Formula; Symmetry; Theory; Calculated band gap [eV]; measured
ordered Zn3Sn0.5Ge0.5; Pmm2; DFT (PBEsol); 0.00; -
GaAlO3; Cm; r2SCAN meta-GGA; 3.88; GaAlO3 (alloy, R-3c): band gap = 6.45 eV (film, XPS energy-loss onset)